First-principles data

r2SCAN+U gives Ti2OF5 (P3221) (remark: has imaginary modes; without LO-TO splitting) a highest zone-center phonon frequency of 646 cm⁻¹. r2SCAN gives the calcium indium oxide Ca2In2O5 (Pnma) (remark: without LO-TO splitting) a highest zone-center phonon frequency of 644 cm⁻¹. r2SCAN gives Rb3(CO3)F (R-3c) (remark: without LO-TO splitting) a highest zone-center phonon frequency of 1396 cm⁻¹. r2SCAN+rVV10 gives BiMnSe2I (C2/m) (remark: without LO-TO splitting) a highest zone-center phonon frequency of 200 cm⁻¹. r2SCAN predicts that VPt3 (Pm-3m) (remark: without LO-TO splitting) has a highest zone-center phonon frequency of 187 cm⁻¹. r2SCAN gives FeSi4P4 (P1) (remark: without LO-TO splitting) a highest zone-center phonon frequency of 524 cm⁻¹. r2SCAN+U gives double perovskite lanthanum cobalt manganese oxide (P2_1/c) (remark: without LO-TO splitting) a highest zone-center phonon frequency of 630 cm⁻¹. In experiments on it, the highest zone-centre phonon is 642 cm⁻¹ (polycrystal, 295 K, Raman). r2SCAN+rVV10 gives Cd5Te4Se (P3m1) (remark: without LO-TO splitting) a highest zone-center phonon frequency of 192 cm⁻¹. r2SCAN+U predicts that the magnesium cobalt fluoride MgCoF6 (R-3) (remark: without LO-TO splitting) has a highest zone-center phonon frequency of 634 cm⁻¹. r2SCAN+rVV10 predicts that the lanthanum gallium telluride La5GaTe8 (I-4) (remark: without LO-TO splitting) has a highest zone-center phonon frequency of 134 cm⁻¹. r2SCAN gives the manganese iron silicide Mn3Fe2Si3 (P6_3/mcm) (remark: without LO-TO splitting) a highest zone-center phonon frequency of 429 cm⁻¹. r2SCAN predicts that Pb2(CO3)F2 (Pbcn) (remark: without LO-TO splitting) has a highest zone-center phonon frequency of 1448 cm⁻¹.